DFT results

formula; symmetry; case; measured; method; remark; result
Ni6In5Sn; R32; +0.75% shear strain between [0001] and [1-100]; -; r²SCAN; without LO-TO splitting; maximum zone-center phonon frequency (no LO-TO splitting) 227 1/cm
Mg2Hg3Zn3Te8 (magnesium mercury zinc telluride); #156; -; -; LDA; doubtful: it includes the strain energy of another functional's geometry; E_form -0.37 eV per atom
Al2B3N5; #160; (0001) plane strained biaxially by -1.5%; -; PET-MAD-S 1.6 (machine-learned potential); -; volume 7.5 Å³/atom
InPSSe3; P1; -; -; r²SCAN; -; "ρ 4.118 g/cm^3; average distance from each atom to its closest neighbor 2.209 angstrom; lattice parameter a 5.924 angstrom; b-axis lattice constant 6.007 angstrom; unit-cell parameter c 6.274 angstrom; mean In-site bond distance (CN = 4) 2.596 angstrom"
Ta3TiMo2; P4/mmm; -; -; SCAN; -; volume 16.7 Å³/atom
AgBr (silver bromide); #136; -; AgBr (Fm-3m): band gap = 2.5 eV (powder, UV-vis diffuse reflectance); HSE06; -; calculated E_g 2.39 eV
ScAlNb2O8 (scandium aluminum niobium oxide); #3; -; -; r²SCAN; -; "aggregate compressional wave velocity V_P 7.847 km/s; isotropic aggregate V_S 3.890 km/s; Debye temperature derived from elastic moduli 587.1 K"
intermetallic MnGa; #63; -; -; LDA; -; "DOS within ~0.2 eV of E_F 0.677 states/eV per atom; avg. Fermi velocity v_F 3.291 10⁵ m/s; electron spin polarization in an energy window around E_F -18.12 %; maximum atom-resolved spin moment 2.652 μB"
MgAgGaSe3 (magnesium silver gallium selenide); #8; -; -; PET-MAD-S 1.6 (machine-learned potential); -; bulk elastic modulus 50 GPa
Co2HfSi2 (cobalt hafnium silicide); #139; -; -; BLYP; -; volume 13.9 Å³/atom
Rb2MgThSe4 (rubidium magnesium thorium selenide); #10; -; -; PBEsol; -; "lowest zone-center optical phonon frequency (negative if imaginary) 51.81 1/cm; orientationally averaged electronic relative permittivity ε_r,∞ 5.452; zero-frequency electronic refractive index (directional average) 2.335"
Zr3Mo3N4 (zirconium molybdenum nitride); #155; -; -; PBEsol+DMFT; -; "highest long-lived on-site d-electron moment in the paramagnetic (PM) phase 0.106 μB; largest instantaneous d-shell moment m_inst 1.732 μB; mass enhancement m*/m 1.078"